r²SCAN gives the C(O) defect (next to 1 Sn) in Ruddlesden-Popper SnBa2O4 (doped with 12.5% carbon) a calculated largest eigenvalue gap in the neighborhood of the Fermi level of 0.939 eV and a calculated highest occupied to lowest unoccupied eigenvalue gap of 0.939 eV.
v2-sregTM predicts that Sn substituting for Si in Zr2Ge3SiN8 in R3m (1 in 4) has a calculated largest eigenvalue gap in the neighborhood of the Fermi level of 1.407 eV and a calculated highest occupied to lowest unoccupied eigenvalue gap of 1.407 eV.
HSE06 gives HgCd2MgTe4 in Pm a calculated largest eigenvalue gap in the neighborhood of the Fermi level of 1.284 eV and a calculated highest occupied to lowest unoccupied eigenvalue gap of 1.284 eV.
DD-r2SCANH predicts that the Y(Sr) defect in AlSr2BaO4F in I4/mcm (site fraction 1/8) has a calculated largest eigenvalue gap in the neighborhood of the Fermi level of 5.170 eV, a calculated highest occupied to lowest unoccupied eigenvalue gap of 2.400 eV, a net spin magnetic moment per cell of 1 Bohr magnetons and a maximum atom-resolved spin moment of 0.572 Bohr magnetons.
DD-PBE0 predicts that the Vac(Cl)× defect (site 2 of 3) in ZnTlCl3 in Cc (supercell of 30 atoms) (remark: doubtful) has a calculated largest eigenvalue gap in the neighborhood of the Fermi level of 2.839 eV.
GGA-PBEsol gives the Sb(Se) defect (site 1 of 2) in Cd4SSe3 in Pmn2_1 (site fraction 1/12) a calculated largest eigenvalue gap in the neighborhood of the Fermi level of 0.236 eV and a calculated highest occupied to lowest unoccupied eigenvalue gap of 0.000 eV.
HSE06 predicts that the Ca(Y) defect in YF3 in P-3c1 (site fraction 1/6) has a calculated largest eigenvalue gap in the neighborhood of the Fermi level of 8.448 eV, a calculated highest occupied to lowest unoccupied eigenvalue gap of 1.237 eV, a net spin magnetic moment per cell of 1 Bohr magnetons and a maximum atom-resolved spin moment of 0.514 Bohr magnetons.
LDA gives the As(i)× defect in Al7NAs6 in R3 (supercell of 42 atoms) (remark: doubtful) a calculated largest eigenvalue gap in the neighborhood of the Fermi level of 0.512 eV.
Measurements on Zn2MgO3 (alloy, P63mc) find a band gap of 3.99 eV (film, optical transmission). HSE06 predicts that the Fe(Zn) defect (site 3 of 4) in Zn2MgO3 in Amm2 (site fraction 1/8) (remark: doubtful) has a calculated largest eigenvalue gap in the neighborhood of the Fermi level of 1.140 eV.
HSE06 gives the Vac(Cs)× defect (next to 2 Br, 3 Cl and 1 H) in Cs4HCl2Br in P2/m (supercell of 32 atoms) a calculated largest eigenvalue gap in the neighborhood of the Fermi level of 4.142 eV, a calculated highest occupied to lowest unoccupied eigenvalue gap of 0.036 eV, a net spin magnetic moment per cell of 1 Bohr magnetons and a maximum atom-resolved spin moment of 0.425 Bohr magnetons.
As measured, undoped SnAg2Te3 (phase not stated) has a band gap of 0.08 eV (thermal gap, transport). HSE06 gives the Sb(Te) defect (site 3 of 3) in SnAg2Te3 in Cc (doped with 16.7% antimony) a calculated largest eigenvalue gap in the neighborhood of the Fermi level of 0.241 eV and a calculated highest occupied to lowest unoccupied eigenvalue gap of 0.000 eV.
B3LYP predicts that the He(i)× defect in InCsF3 in R-3 (supercell of 30 atoms) has a calculated largest eigenvalue gap in the neighborhood of the Fermi level of 4.525 eV and a calculated highest occupied to lowest unoccupied eigenvalue gap of 4.525 eV.
M05-2X predicts that Al2ZnO4 spinel in Fd-3m has a calculated largest eigenvalue gap in the neighborhood of the Fermi level of 9.742 eV and a calculated highest occupied to lowest unoccupied eigenvalue gap of 9.742 eV.
DD-r2SCANH predicts that the Va(O)× defect (site 1 of 6) in VNbTa2O10 in Amm2 (supercell of 28 atoms) has a calculated largest eigenvalue gap in the neighborhood of the Fermi level of 3.333 eV, a calculated highest occupied to lowest unoccupied eigenvalue gap of 3.333 eV, a net spin magnetic moment per cell of 2 Bohr magnetons and a maximum atom-resolved spin moment of 0.797 Bohr magnetons.
GGA-PBEsol gives the Ba(Rb) defect in Mo2LaRbO8 in P4/nnc (site fraction 1/4) a calculated largest eigenvalue gap in the neighborhood of the Fermi level of 3.525 eV and a calculated highest occupied to lowest unoccupied eigenvalue gap of 0.000 eV.
r2SCAN+rVV10 predicts that the Sn(In) defect (site 1 of 2) in AlIn3As4 in P-4m2 (site fraction 1/12) has a calculated largest eigenvalue gap in the neighborhood of the Fermi level of 0.465 eV and a calculated highest occupied to lowest unoccupied eigenvalue gap of 0.000 eV.
rev-vdW-DF2 gives Hf2ZrS3Se3 in R3 a calculated largest eigenvalue gap in the neighborhood of the Fermi level of 0.681 eV and a calculated highest occupied to lowest unoccupied eigenvalue gap of 0.681 eV.
PBEsol0 predicts that the Vac(N)× defect (site 2 of 2) in MnSr3N3 in Cmcm (supercell of 28 atoms) has a calculated largest eigenvalue gap in the neighborhood of the Fermi level of 1.125 eV, a calculated highest occupied to lowest unoccupied eigenvalue gap of 1.125 eV, a net spin magnetic moment per cell of 1 Bohr magnetons and a maximum atom-resolved spin moment of 3.110 Bohr magnetons.
HSE06 gives the Pb(Sb) defect in Cu2LiSbSe4 in I-42m (site fraction 1/4) a calculated largest eigenvalue gap in the neighborhood of the Fermi level of 0.795 eV and a calculated highest occupied to lowest unoccupied eigenvalue gap of 0.000 eV.
In the lab, CdAs2 (I4122) shows a band gap of 1.0 eV (approximate value, crystalline). TASK gives CdAs2 in I4122 a calculated largest eigenvalue gap in the neighborhood of the Fermi level of 0.978 eV and a calculated highest occupied to lowest unoccupied eigenvalue gap of 0.978 eV.
In experiments on undoped Cu2K2GeS4 (monoclinic), the band gap is 2.3 eV (single crystal). HSE06 predicts that the Ca(K) defect (site 2 of 2) in Cu2K2GeS4 in P2/c (site fraction 1/8) has a calculated largest eigenvalue gap in the neighborhood of the Fermi level of 1.447 eV and a calculated highest occupied to lowest unoccupied eigenvalue gap of 0.000 eV.
LDA gives the H(i)× defect in Pt3Rb2S4 in Fmmm (supercell of 36 atoms) (remark: doubtful: the moment doesn't fit the electron count, so bands are partly filled on this k-mesh) a calculated largest eigenvalue gap in the neighborhood of the Fermi level of 0.984 eV and a calculated highest occupied to lowest unoccupied eigenvalue gap of 0.000 eV.
HSE06+D3(BJ) predicts that the Vac(Hf)× defect in HfAt4 in P-1 (supercell of 30 atoms) has a calculated largest eigenvalue gap in the neighborhood of the Fermi level of 1.370 eV and a calculated highest occupied to lowest unoccupied eigenvalue gap of 1.370 eV.
HSE12s predicts that the Vac(Ba)× defect in BaO8Cl2 in Fddd (supercell of 44 atoms) (remark: doubtful: a hybrid seldom loses a moment, so this one has probably kept a false state from its start) has a calculated largest eigenvalue gap in the neighborhood of the Fermi level of 7.936 eV, a calculated highest occupied to lowest unoccupied eigenvalue gap of 0.000 eV, a net spin magnetic moment per cell of 0.000 Bohr magnetons and a maximum atom-resolved spin moment of 0.185 Bohr magnetons.